DFT results

According to r2SCAN+U, at 300 K with vibrations, Ca₃Mo₂O₇ in Cc has a finite-temperature volume V at room temperature (r²SCAN+U, vibrations included) of 12.85 Å^3/atom.
According to r2SCAN+U, at 300 K with vibrations, AlTiBO5 in P21/c has a finite-temperature volume V at room temperature (r²SCAN+U, vibrations included) of 9.20 Å^3/atom.
At the r2SCAN+U, at 300 K with vibrations level, TiTa₂O₆ in P4₂/mnm shows a finite-temperature volume V at room temperature (r²SCAN+U, vibrations included) of 11.84 Å^3/atom.
At the r2SCAN+U, at 300 K with vibrations level, Ca₂CrNbO₆ in P2₁/c shows a finite-temperature volume V at room temperature (r²SCAN+U, vibrations included) of 11.61 Å^3/atom.
According to r2SCAN+U, at 300 K with vibrations, Li2VO3 in C2/m has a finite-temperature volume V at room temperature (r²SCAN+U, vibrations included) of 8.75 Å^3/atom.
According to r2SCAN+U, at 300 K with vibrations, Mg₁₅CoO₁₆ in R3̄m has a finite-temperature volume V at room temperature (r²SCAN+U, vibrations included) of 9.47 Å^3/atom.
According to r2SCAN+U, at 300 K with vibrations, BaSrTh₂V₄O₁₂ in Pm has a finite-temperature volume V at room temperature (r²SCAN+U, vibrations included) of 12.43 Å^3/atom.
According to r2SCAN+U, at 300 K with vibrations, Be2Fe2GeSiO8 in R3 has a finite-temperature volume V at room temperature (r²SCAN+U, vibrations included) of 11.22 Å^3/atom.
According to r2SCAN+U, at 300 K with vibrations, LiMoO₂ in R3̄m has a finite-temperature volume V at room temperature (r²SCAN+U, vibrations included) of 10.36 Å^3/atom.
According to r2SCAN+U, at 300 K with vibrations, layered perovskite lanthanum dititanate in P2₁ has a finite-temperature volume V at room temperature (r²SCAN+U, vibrations included) of 12.89 Å^3/atom. As measured, La2Ti2O7 (P21) has a volume of 12.65 Å³/atom (diffraction).
At the r2SCAN+U, at 300 K with vibrations level, MnTiO₄ in Cmmm shows a finite-temperature volume V at room temperature (r²SCAN+U, vibrations included) of 9.97 Å^3/atom.
According to r2SCAN+U, at 300 K with vibrations, VO (vanadium monoxide) in Pmmn has a finite-temperature volume V at room temperature (r²SCAN+U, vibrations included) of 10.14 Å^3/atom. In experiments on VO (Fm-3m), the volume is 8.57 Å³/atom (diffraction).
According to r2SCAN+U, at 300 K with vibrations, FeCrO3 in R3c has a finite-temperature volume V at room temperature (r²SCAN+U, vibrations included) of 10.01 Å^3/atom.
At the r2SCAN+U, at 300 K with vibrations level, double perovskite La₂MnTiO₆ shows a finite-temperature volume V at room temperature (r²SCAN+U, vibrations included) of 12.93 Å^3/atom.